Task: estimate the TPSS result for the (100) surface of ZnCl2 [Pna21] (9.6 Å film).
Answer: ionization energy 7.2 eV

Task: estimate the LDA result for a two-dimensional crystal of ZrTe5 [No. 63] (2 ML) (remark: doubtful: the k-points may have missed a band edge, or a crossing of bands).
Answer: ionization energy 4.6 eV

Q: What does LDA give for a two-dimensional crystal of FeOCl-type HfNCl (2 ML)?
A: The ionization energy is 6.4 eV.

Q: What does rev-vdW-DF2 give for a (001)-oriented surface of β-InGaO3 (17.7 Å thick film)?
A: The ionization energy is 6.8 eV.

Q: What does HSEsol give for a (100)-oriented surface of In2GaAs3 [No. 119] (8.4 Å thick film)?
A: The ionization energy is 5.3 eV.

Task: estimate the GGA-PBEsol result for a (311)-oriented surface of cubic SrF2 [No. 225] (8.8 Å thick film).
Answer: ionization energy 6.2 eV
Measurements on SrF2 (Fm-3m) find an ionisation energy of 10.96 eV (printed as work function, Fermi energy plus half the gap).

Q: What does PBE+D3(BJ) give for a (11-20)-oriented surface of In5P2As3 [No. 160] (4.3 Å thick film)?
A: The ionization energy is 5.1 eV.

Q: What does GGA-PBEsol give for the (100) surface of Pb4Se3Te [C2/m] (7.1 Å film)?
A: The ionization energy is 5.2 eV.

Task: estimate the GGA-PBE result for a (11-20)-oriented surface of InGaMgO4 [No. 160] (8.4 Å thick film).
Answer: ionization energy 6.1 eV

Task: estimate the LDA result for a (100)-oriented surface of θ-Al2O3 [No. 12] (5.7 Å thick film).
Answer: ionization energy 7.3 eV

Q: What does PBE0@PBE give for the (11-20) surface of GaAlN2 [R3m] (7.8 Å film)?
A: The ionization energy is 6.9 eV.

Task: estimate the GGA-PBE result for a (110)-oriented surface of rock-salt CaO [No. 225] (3.4 Å thick film).
Answer: ionization energy 3.8 eV

Task: estimate the GGA-PBE result for a (001)-oriented surface of scheelite-type ZrGeO4 (5.3 Å thick film).
Answer: ionization energy 7.4 eV

Q: What does PBE+D4 give for the (100) surface of CsSrBr3 [Pnma] (8.4 Å film)?
A: The ionization energy is 6.5 eV.

Task: estimate the GGA-PBE result for a (001)-oriented surface of TiO2(B) (6.3 Å thick film).
Answer: ionization energy 6.9 eV
Experiment gives TiO2 (P42/mnm) an ionisation energy of 7.57 eV (single crystal, (001) face, UPS work function plus XPS valence-band edge).

Task: estimate the GGA-PBE result for a (11-20)-oriented surface of h-MgO (8.7 Å thick film).
Answer: ionization energy 5.3 eV
When MgO (Fm-3m) is measured, the ionisation energy is 6.7 eV (MIES).

Task: estimate the HSE06@PBE result for a two-dimensional crystal of molybdomenite (PbSeO3) (1-layer slab).
Answer: ionization energy 6.8 eV

Task: estimate the HSE06@PBE result for a (010)-oriented surface of GaAlNP [No. 8] (8.7 Å thick film).
Answer: ionization energy 5.3 eV

Task: estimate the LDA result for a two-dimensional crystal of 1T-SnSSe (2 ML) (remark: doubtful).
Answer: ionization energy 6.0 eV

Q: What does r2SCAN+rVV10 give for a sheet of GeBi2Se4 [R3m] (1 layer) (remark: doubtful)?
A: The ionization energy is 5.0 eV.

Task: estimate the PBEsol+D3(BJ) result for a two-dimensional crystal of 4H-SnS2 (3 ML).
Answer: ionization energy 6.7 eV
As measured, SnS2 (P-3m1) has an ionisation energy of 6.54 eV.

Q: What does LDA give for a (0001)-oriented surface of β-Si3N4 (7.3 Å thick film)?
A: The ionization energy is 6.0 eV.

Q: What does GGA-PBE give for the (11-20) surface of HgSnN2 [R3m] (7.1 Å film)?
A: The ionization energy is 5.2 eV.

Task: estimate the rSCAN result for a two-dimensional crystal of ZrSSe [No. 156] (2 ML) (remark: doubtful).
Answer: ionization energy 6.1 eV

Task: estimate the GGA-PBE result for a (10-10)-oriented surface of PbS [No. 186] (10.7 Å thick film).
Answer: ionization energy 5.0 eV
Measurements on PbS (Fm-3m) find an ionisation energy of 5 eV (photoemission threshold).

Q: What does rev-vdW-DF2 give for a two-dimensional crystal of W3S3TeSe2 [No. 8] (2 ML) (remark: doubtful)?
A: The ionization energy is 6.0 eV.

Q: What does GGA-PBEsol give for a (11-20)-oriented surface of ZnGeN2 [No. 160] (9.6 Å thick film)?
A: The ionization energy is 5.4 eV.

Task: estimate the GGA-PBE result for a (100)-oriented surface of In3Ga2Sb5 [No. 5] (20.1 Å thick film).
Answer: ionization energy 4.6 eV

Task: estimate the SCAN result for a sheet of HfPt2S6 [P-31m] (1 layer).
Answer: ionization energy 6.5 eV

Task: estimate the PBE+D3(BJ) result for a two-dimensional crystal of MgH4ZnO4 [No. 10] (2 ML).
Answer: ionization energy 3.8 eV

Q: What does HSEsol give for a (110)-oriented surface of rock-salt SrTe [No. 225] (4.7 Å thick film)?
A: The ionization energy is 5.2 eV.

Q: What does GGA-PBE give for a (11-20)-oriented surface of AlGaP2 [No. 156] (3.9 Å thick film)?
A: The ionization energy is 5.9 eV.